First-principles data

compound	symmetry	method	cell volume per atom [Å^3/atom]	measured
WC-type MoN	P-6m2	AM05	9.9	MoN (P63mc): volume 10.01 Å³/atom (diffraction)
Co2PtNi	P4/mmm	EAM (force field)	11.7	-